When nitratine (NNaO3) in R-3c is calculated with r2SCAN0, the volume is 12.0 Å³ per atom. Experimentally, NNaO3 (R-3c) has a volume of 12.48 Å³/atom (293 K, diffraction). We ran DFT (r2SCAN) on beta-FeB in Pnma and found that its volume is 8.1 Å³ per atom. Experiment gives it a volume of 8.23 Å³/atom (300 K, diffraction). When orthorhombic Ba5Mn2O9 in Imm2 is calculated with PBE+U, the volume is 16.5 Å³ per atom. We ran DFT (r2SCAN) on orthorhombic NaPdTl in Pmmm (no spin) and found that its volume is 24.4 Å³ per atom. When K2GdO3 in P2/m is calculated with DFT (r2SCAN), the volume is 17.4 Å³ per atom. When hexagonal GdPt5 in P6/mmm is calculated with DFT (PBE), the volume is 18.6 Å³ per atom. We ran optB86b-vdW on BiTe2S in Cmcm and found that its volume is 28.1 Å³ per atom. We ran DFT (PBE) on inverse tetragonal Heusler Mn2PtSn and found that its volume is 15.8 Å³ per atom. We ran r2SCAN+U on CdFeF4 in P2/c and found that its volume is 12.5 Å³ per atom. We ran DFT (PBE) on trigonal HfO6TaV in P312 and found that its volume is 11.6 Å³ per atom. When monoclinic Au2BInSe4 in C2/c is calculated with r2SCAN+rVV10, the volume is 23.2 Å³ per atom. We ran DFT (PBE) on ZnHfF6 in P-31c and found that its volume is 14.8 Å³ per atom.